formula	symmetry	system	functional	remark	theoretical direct band gap [eV]	measured
cubic lanthanum gallate	-	P = 2 GPa	HSE06@PBE	-	5.338	LaGaO3 (Pnma) at ambient pressure: band gap 4.4 eV
BiSbTe2	P3m1	-	DFT-LDA	doubtful: the gap is so narrow that the bands may be crossed or inverted	0.040	-
HZO (HfZrO4)	P-4m2	+1.2% strain applied along the [001] axis	HSE06@PBE	-	6.428	-
TiWO5	Pm	P = 5 GPa	HSE06 hybrid DFT	-	2.654	-